First-principles data

According to r2SCAN, RbTlZn3O4 in C2 has a volume of 15.6 Å³/atom.
At the r2SCAN level, Sc2S3 in C2/m (temperature: 300) shows a lattice thermal conductivity in its best direction at 300 K by the Boltzmann equation in r2SCAN of 8.16 W/(m K), a mean lattice thermal conductivity with one isotope of each element at 300 K by the Boltzmann equation in r2SCAN of 5.13 W/(m K), a share of the heat-carrying phonons' scattering that is by four-phonon collisions at 300 K by the Boltzmann equation in r2SCAN of 5.9 %, a free path beyond which half of the heat is carried at 300 K by the Boltzmann equation in r2SCAN of 35.8 nm, a lattice thermal conductivity along a at 300 K by the Boltzmann equation in r2SCAN of 3.62 W/(m K) and a lattice thermal conductivity along b at 300 K by the Boltzmann equation in r2SCAN of 8.16 W/(m K).
At the r2SCAN level, Gd2CuTiO6 in P21/m shows a density of 7.44 g/cm³, an energy above competing phases of 33 meV/atom and a cohesive energy of 6.42 eV/atom.
At the HSE06 level, ordered Ge0.9Si0.1 in I-4 (temperature: 300) shows a lattice thermal conductivity in its best direction at 300 K by the Boltzmann equation in HSE06 of 44.43 W/(m K), a mean lattice thermal conductivity with one isotope of each element at 300 K by the Boltzmann equation in HSE06 of 48.75 W/(m K), a share of the heat-carrying phonons' scattering that is by four-phonon collisions at 300 K by the Boltzmann equation in HSE06 of 6.2 %, a free path beyond which half of the heat is carried at 300 K by the Boltzmann equation in HSE06 of 513.5 nm, a lattice thermal conductivity along a at 300 K by the Boltzmann equation in HSE06 of 44.43 W/(m K) and a lattice thermal conductivity along b at 300 K by the Boltzmann equation in HSE06 of 44.43 W/(m K).
Measurements on Cs2MoO4 (Pnma) find a formation enthalpy of -1510 kJ/mol (298 K, thermochemical tables). At the r2SCAN+U level, orthorhombic cesium molybdate shows a formation energy of -2.21 eV/atom.
According to r2SCAN, La2MgO4 in Cmce (remark: without LO-TO splitting) has a highest zone-center phonon frequency of 674 cm-1.
At the r2SCAN level, the PtZn4(010) surface in Cm shows a surface energy of 1.15 J/m2.
At the strained cells' levels (r2SCAN, without spin-orbit coupling) level, rock-salt PbTe in Fm-3m shows an electrons' deformation potential of 0.7 eV.